Computed values

With GFN1-xTB (tight binding), we obtain for Al1 Ga1 P2 (P3m1) ((0001) biaxial strain, ε = -2%) an energy difference ΔE with respect to the unstrained lattice of 8.920 meV/atom and an average in-plane normal stress (+ tensile, − compressive) of -3.406 GPa.

Calculations on Ag3Sb (Pmm2) (-0.5% biaxial strain in the (001) plane) with PET-OMAD-S (machine-learned potential) yield an energy difference ΔE with respect to the unstrained lattice of 0.233 meV/atom and an average in-plane normal stress (+ tensile, − compressive) of -0.377 GPa.

With LDA, we obtain for Co4 Ni1 Si10 (Immm) ((001) biaxial strain, ε = +0.8%) a calculated bandgap energy of 0.00 eV.

Calculations on Ni1 Ru1 (P4/mmm) (fixed NiFe cell) with GGA-PBE yield an average nearest-neighbor distance ⟨dNN⟩ of 2.511 Å and a mean distance between the ruthenium site and the 12 closest atoms of 2.519 Å.

Calculations on Mo1 N2 Zr1 (P6̄m2) with WC yield a D(E) averaged from about 0.2 eV below to about 0.2 eV above EF of 0.418 states/eV per atom, a mean Fermi velocity ⟨vF⟩ of 4.701 10⁵ m/s, a Hill-averaged shear modulus GH of 69.29 GPa, a modulus of elasticity (Hill average) of 190.2 GPa, a C11 of 333.5 GPa and a C12 of 267.9 GPa.

Calculations on Mo1 N2 Ti1 (P6₃/mmc) ((0001) biaxial strain, ε = -2%) with LDA yield a (0001) out-of-plane strain of 0.935 %.

Calculations on Hf1 Si2 Ta1 (R3̄m) (ε_[112̄0] = -2%, uniaxial) with GGA-PBE yield a calculated bandgap energy of 0.00 eV.

With GGA-PBEsol, we obtain for S5 Se3 Sn4 (Cm) ((001) biaxial strain, ε = -0.5%) an average electron effective mass of 0.36 mₑ.

Calculations on Ag5 Cu1 Sn2 (Pmm2) (shear strain of +4.5% between the [010] and [100] directions) with GGA-PBE yield a calculated bandgap energy of 0.00 eV.

With WC, we obtain for Co2FeSi (Fm-3m) (remark: doubtful) a D(E) averaged from about 0.2 eV below to about 0.2 eV above EF of 0.875 states/eV per atom and a spin polarization P close to the Fermi level of -56.53 %.

Calculations on C5 Ge9 Si2 (Pm) with GGA-PBEsol yield a volume of 16.4 Å³ per atom.

Calculations on F1 Hf1 N1 (F4̄3m) (uniaxial [111] strain of -3.6%, laterally clamped) with GGA-PBEsol (remark: without LO-TO splitting) yield a top zone-centre optical mode of 581 cm⁻¹.

With PET-OMat-S (machine-learned potential), we obtain for Ho1 Ru2 Sn2 (I4/mmm) (remark: without LO-TO splitting) a top zone-centre optical mode of 251 cm⁻¹.

With GGA-PBE, we obtain for cubic lead titanium oxide (Pm3̄m) (Pmmm initial structure) (remark: doubtful: it includes the strain energy of another functional's geometry) a formation energy of -2.24 eV atom⁻¹. When PbTiO3 (tetragonal, P4mm) is measured, the formation enthalpy is -1145.2 kJ/mol (298 K).

Calculations on Al1 As1 Ni2 (Pmn2₁) ((001) biaxial strain, ε = +0.8%) with LDA yield a volume of 12.7 Å³ per atom.

With PBE+D3(BJ), we obtain for Nb1 Pt2 S2 Te4 (P3m1) ((0001) biaxial strain, ε∥ = +2%, ε⊥ = 0) a D(E) averaged from about 0.2 eV below to about 0.2 eV above EF of 0.607 states/eV per atom, an energy difference ΔE with respect to the unstrained lattice of 8.956 meV/atom and an average in-plane normal stress (+ tensile, − compressive) of 3.070 GPa.

With LDA, we obtain for Al2 As6 Ga3 In1 (P3m1) a volume of 23.1 Å³ per atom.

With GGA-PBEsol, we obtain for S3 Se1 Zn4 (P4̄3m) a volume of 20.0 Å³ per atom.

Calculations on K3Mn2FeF9 (P63/mmc) with r²SCAN yield a net spin moment of 0.00 μB/atom.

Calculations on Na2SeO (P-6m2) (at 10 GPa) with r²SCAN yield a calculated bandgap energy of 0.56 eV.

Calculations on Cu2 Sb2 Sr1 (P4/nmm) ((001) biaxial strain, ε = +1%) with GGA-PBEsol yield a volume of 22.0 Å³ per atom.

With GGA-PBE, we obtain for N2 O1 Ti2 (I4/mmm) (remark: doubtful) a reciprocal of the direction-averaged inverse hole effective mass of 0.528 mₑ.

Calculations on CuAu-I-type Ga₂AsSb with GGA-PBEsol (remark: without LO-TO splitting) yield a top zone-centre optical mode of 240 cm⁻¹.

With r2SCAN+D3(BJ), we obtain for stannic sulfide (I4/m) (remark: doubtful: it includes the strain energy of another functional's geometry) a formation energy of -0.49 eV atom⁻¹. Experimentally, SnS2 (P-3m1) has a formation enthalpy of -154 kJ/mol (298 K).

With GFN1-xTB (tight binding), we obtain for copper (Fm3̄m) a Hill-averaged shear modulus GH of 21.34 GPa, a modulus of elasticity (Hill average) of 58.27 GPa, a C11 of 89.45 GPa, a C12 of 63.41 GPa, a C44 of 29.71 GPa and a VRH Poisson's ratio of 0.365. In the lab, Cu (Fm-3m) shows a shear modulus of 46.4 GPa (fcc), a Young's modulus of 123 GPa (approximate), a C11 of 166.1 GPa (fcc, single crystal, 298 K, adiabatic), a C12 of 121 GPa (fcc, single crystal), a C44 of 75 GPa (cubic, single crystal, 298 K) and a Poisson's ratio of 0.34 (fcc, 298 K).

With MACE-MPA-0 (machine-learned potential), we obtain for Mo1 P2 V1 (P6̄m2) a Hill-averaged shear modulus GH of 57.44 GPa, a modulus of elasticity (Hill average) of 154.0 GPa, a C11 of 279.0 GPa, a C12 of 127.6 GPa, a C13 of 154.9 GPa and a C33 of 147.5 GPa.

Calculations on ZrSi3O8 (C222) with GGA-PBE (remark: doubtful: it includes the strain energy of another functional's geometry) yield a formation energy of -2.56 eV atom⁻¹.

With r²SCAN, we obtain for Hf1 Mo1 N3 Ti1 (P3m1) a D(E) averaged from about 0.2 eV below to about 0.2 eV above EF of 0.459 states/eV per atom.

Calculations on Sn2Ge2STe3 (Cm) with GGA-PBE yield a reciprocal of the direction-averaged inverse hole effective mass of 0.131 mₑ.

With vdW-DF-cx, we obtain for hexagonal close-packed technetium (ε_[11̄00] = -1.2%, uniaxial) a volume of 14.0 Å³ per atom. Experiment gives unstrained Tc (P63/mmc) a volume of 14.30 Å³/atom (diffraction).

Calculations on Hf1 Pd1 Pt1 Si2 Zr1 (Pmc2₁) with CHGNet 0.3.0 (machine-learned potential) yield a volume of 16.5 Å³ per atom.

With GGA-PBEsol, we obtain for wurtzite aluminum monophosphide (P6₃mc) ((0001) biaxial strain, ε = -1%) a volume of 20.1 Å³ per atom.